Computed values

Compound; Space group; Case; Theory; Result; lab value
HgGa4P4Te; R3m, #160; -; r²SCAN; formation energy -0.36 eV per atom; -
wurtzite MgTe; -; 4 GPa; r²SCAN; average volume per atom 30.9 Å³/atom; MgTe (P63mc) at ambient pressure: volume = 33.00 Å³/atom (diffraction)